{"formula": "Si7C", "sg": "P3m1", "case": "+1.6% uniaxial strain along [11-20]", "xc": "DFT-PBE", "lattice constant a [Å]": 3.679, "lattice constant c [Å]": 12.19, "density [g/cm³]": 2.400, "mean distance to the nearest neighbour [Å]": 2.189, "shortest distance from C to its first shell of neighbours [Å]": 1.917, "longest distance from C to its first shell of neighbours [Å]": 1.917}
{"formula": "IrPdSi2 (iridium palladium silicide)", "sg": "Pmn21", "xc": "DFT-PBEsol", "density of states within about 0.2 eV of the Fermi level [states/eV per atom]": 0.182}
{"formula": "InWO3 (indium tungsten oxide)", "sg": "Pm-3m", "case": "Pm-3m starting model", "xc": "DFT-PBEsol", "formation energy [eV per atom]": -1.6}
{"formula": "GeSe", "case": "free-standing 2D crystal, fixed GeS cell", "xc": "HSE06@PBE", "calculated band gap [eV]": 1.0}
{"formula": "Cs2ClBr", "sg": "C2/m", "case": "+1.6% biaxial (001) strain at constant perpendicular cell length", "xc": "HSE06@PBE", "calculated smallest direct gap [eV]": 5.470}
{"formula": "ScGaO3", "sg": "R32", "xc": "DFT (r2SCAN)", "calculated smallest direct gap [eV]": 4.661}
{"formula": "GaAl3S6 (gallium aluminum sulfide)", "sg": "R3", "case": "biaxial ε∥ = -0.8%, (0001) plane", "xc": "DFT-PBE", "calculated smallest direct gap [eV]": 2.088}
{"formula": "SiZr3O8", "sg": "Pmmm", "xc": "MACE-MPA-0 (machine-learned potential)", "formation energy [eV per atom]": -3.0}
{"formula": "NbAlN2 (niobium aluminum nitride)", "sg": "P3m1", "case": "fixed WAlN2 cell", "xc": "DFT-PBE", "density of states within about 0.2 eV of the Fermi level [states/eV per atom]": 0.548, "mean Fermi velocity [10⁵ m/s]": 2.416, "Drude plasma energy (mean over directions) [eV]": 3.033, "Drude plasma energy (in the basal plane) [eV]": 3.060, "Drude plasma energy (along c) [eV]": 2.977, "resistivity times mean free path, ρλ (mean over directions) [10⁻¹⁶ Ω m²]": 14.69}
{"formula": "CuO", "sg": "P42/mmc", "xc": "DFT-PBEsol", "volume [Å³ per atom]": 11, "observed": "CuO (C2/c): volume = 10.13 Å³/atom (diffraction)"}
{"formula": "rhombohedral Sb", "case": "biaxial ε∥ = +0.5%, (0001) plane", "xc": "DFT-PBEsol", "calculated band gap [eV]": 0.0, "observed": "unstrained Sb (amorphous): band gap = 0.1 eV"}
{"formula": "AuScF4", "sg": "Cmmm", "xc": "PET-MAD-S 1.6+D3(BJ) (machine-learned potential)", "formation energy [eV per atom]": -2.9}